First-principles data

Calculations on ordered Al$_{3}$Mo$_{0.5}$W$_{0.5}$Co$_{2}$ (I4/mmm, tetragonal) with PBEsol+DMFT yield a maximum long-time d-shell magnetic moment in the paramagnetic phase of 0.239 μ_B, a maximum equal-time d-shell moment of 1.737 μ_B and a QP mass enhancement of 1.374. Calculations on ordered MgS$_{0.25}$Se$_{0.75}$ (Pm$\bar{3}$m, cubic) (-0.8% uniaxial deformation along [110]) with DSH yield a computed electronic band gap of 3.06 eV. With r2SCAN meta-GGA, we obtain for Na$_{3}$InI$_{3}$Cl$_{3}$ (P1, triclinic) an electron effective mass m* of 0.74 m_0. With r2SCAN-L, we obtain for ZrN (P$\bar{6}$2m, hexagonal) a volume of 13.2 Å^3/atom. In experiments on ZrN (Fm-3m), the volume is 11.99 Å³/atom (diffraction). With PET-MAD-S 1.6 (machine-learned potential), we obtain for LiBiH6 (P312) a minimum optical phonon frequency ω$_{min}$ at the Γ point (imaginary modes negative) of 198.2 1/cm. Calculations on LiVTe$_{2}$ (P6$_{3}$/mmc, hexagonal) ((0001) biaxial strain, ε = +1%) with DFT (PBEsol) yield a minimum optical phonon frequency ω$_{min}$ at the Γ point (imaginary modes negative) of 37.32 1/cm. With PET-OMat-S (machine-learned potential), we obtain for YZrAl$_{6}$ (P$\bar{6}$m2, hexagonal) (remark: without LO-TO splitting) a highest optical phonon frequency at Γ of 321 1/cm. Calculations on LaInO$_{3}$ (P6$_{3}$/mmc, hexagonal) ((0001) biaxial strain, ε = +1.2%) with DFT (PBEsol) yield a minimum optical phonon frequency ω$_{min}$ at the Γ point (imaginary modes negative) of 70.71 1/cm. With vdW-DF3-opt2, we obtain for TlBiSTe (R3m) (remark: doubtful: it includes the strain energy of another functional's geometry) an enthalpy of formation of -0.40 eV atom⁻¹. Calculations on 3R-MoS2 (R3m) (at 2 GPa) with GFN1-xTB (tight binding) (remark: doubtful: it relaxed to a cell whose proportions differ from the given one's by over 8%) yield a volume of 17.2 Å^3/atom. In the lab, MoS2 (R3m) at ambient pressure shows a volume of 17.73 Å³/atom (diffraction). Calculations on RbPS3 (Immm) with SCAN+rVV10 yield an enthalpy of formation of -0.88 eV atom⁻¹. Calculations on MgLa2SiO6 (R-3) (on the lattice of MgY2SiO6) with r2SCAN meta-GGA yield a computed electronic band gap of 4.41 eV. With optPBE-vdW, we obtain for ZrRuNiZn (Pmmm, orthorhombic) an enthalpy of formation of -0.42 eV atom⁻¹. With DFT (PBEsol), we obtain for LaCuO2 (Pmma) (remark: doubtful: the gap is so narrow that the bands may be inverted) an electron effective mass m* of 0.72 m_0. Calculations on AgBSe2 (Cc) with r2SCAN meta-GGA yield an enthalpy of formation of -0.11 eV atom⁻¹. With DFT (PBEsol), we obtain for VFe2Al (Fm-3m) a near-Fermi-level density of states (DOS, window half-width ≈ 0.2 eV) of 0.107 states/eV per atom, a shear modulus (VRH average) of 148.8 GPa, a VRH-averaged elastic modulus E of 370.1 GPa, a C$_{11}$ of 445.3 GPa, a C$_{12}$ of 137.6 GPa and a C$_{44}$ of 145.6 GPa.